{"formula": "La3Ti2N3O4", "sg": "I-4m2", "case": "-1.5% biaxial strain in the (001) plane", "xc": "CHGNet 0.3.0 (machine-learned potential)", "mean atomic volume [Å^3/atom]": 13.3}
{"formula": "ordered AlAs0.5Sb0.5", "sg": "No. 156", "xc": "GGA-PBE", "remark": "doubtful", "mean atomic volume [Å^3/atom]": 26.8}
{"formula": "ordered In0.25Ga0.75Sb", "sg": "No. 38", "case": "at 2 GPa", "xc": "PET-OMat-S (machine-learned potential)", "mean atomic volume [Å^3/atom]": 30.3}
{"formula": "CuAu-ordered GaAlN2", "sg": "P-4m2", "xc": "PBE+D3(BJ)", "mean atomic volume [Å^3/atom]": 11.0}
{"formula": "AlB3N4", "sg": "No. 187", "xc": "LDA", "mean atomic volume [Å^3/atom]": 9.9}
{"formula": "ordered In0.5Al0.5Bi", "sg": "No. 38", "xc": "MACE-MPA-0 (machine-learned potential)", "mean atomic volume [Å^3/atom]": 29.1}
{"formula": "Ga4TeSeS2", "sg": "No. 6", "xc": "PET-OMat-S (machine-learned potential)", "mean atomic volume [Å^3/atom]": 27.1}
{"formula": "K2AuScCl6", "sg": "Fm-3m", "xc": "GGA-PBE", "mean atomic volume [Å^3/atom]": 28.6}
{"formula": "Pb4C3Ge", "sg": "Pmm2", "xc": "LDA", "mean atomic volume [Å^3/atom]": 20.5}
{"formula": "Zr2HfGeO8", "sg": "No. 38", "xc": "GGA-PBEsol", "mean atomic volume [Å^3/atom]": 10.8}
{"formula": "gamma-HMnO2", "sg": "P21/c", "xc": "MACE-MPA-0 (machine-learned potential)", "remark": "not the ground state", "mean atomic volume [Å^3/atom]": 8.9, "expt.": "volume = 8.45 Å³/atom (diffraction)"}
{"formula": "CdPb2S2Se", "sg": "No. 156", "xc": "GGA-PBEsol", "mean atomic volume [Å^3/atom]": 24.5}
{"formula": "half-Heusler CoTiSb", "case": "ε_biax = -2% in the (111) plane", "xc": "GGA-PBE", "mean atomic volume [Å^3/atom]": 16.8}
{"formula": "TiCrCN", "sg": "No. 8", "xc": "GGA-PBE", "mean atomic volume [Å^3/atom]": 9.3}
{"formula": "In4Cu7Pd", "sg": "No. 164", "xc": "AM05", "mean atomic volume [Å^3/atom]": 14.7}
{"formula": "In2CuLiTe4", "sg": "No. 82", "xc": "GGA-PBE", "mean atomic volume [Å^3/atom]": 32.5}
{"formula": "hcp Zr", "xc": "PET-OMat-S (machine-learned potential)", "mean atomic volume [Å^3/atom]": 23.4, "expt.": "volume = 23.28 Å³/atom (diffraction)"}
{"formula": "cubic perovskite ZrBaO3", "case": "at 3 GPa", "xc": "GGA-PBE", "mean atomic volume [Å^3/atom]": 14.9, "expt.": "ZrBaO3 (Pm-3m) at ambient pressure: volume = 14.73 Å³/atom (diffraction)"}
{"formula": "Sn2Ba3Te7", "sg": "No. 139", "xc": "MACE-MPA-0 (machine-learned potential)", "mean atomic volume [Å^3/atom]": 38.5}
{"formula": "NiCoRu2Si8", "sg": "No. 12", "case": "ε_biax = +2% in the (001) plane", "xc": "r²SCAN", "mean atomic volume [Å^3/atom]": 14.0}
{"formula": "Al2CO", "sg": "Ima2", "xc": "SevenNet-l3i5+D3(BJ) (machine-learned potential)", "mean atomic volume [Å^3/atom]": 11.3}
{"formula": "SnPbSSe", "sg": "No. 123", "case": "uniaxial [110] strain of -1%", "xc": "GGA-PBE", "mean atomic volume [Å^3/atom]": 27.2}
{"formula": "SnGeSi2O8", "sg": "P1", "case": "+3% biaxial strain in the (001) plane", "xc": "PET-OMat-S (machine-learned potential)", "mean atomic volume [Å^3/atom]": 18.0}
{"formula": "Sn2Pb2Se3Te", "sg": "P4/mmm", "xc": "LDA", "mean atomic volume [Å^3/atom]": 27.8}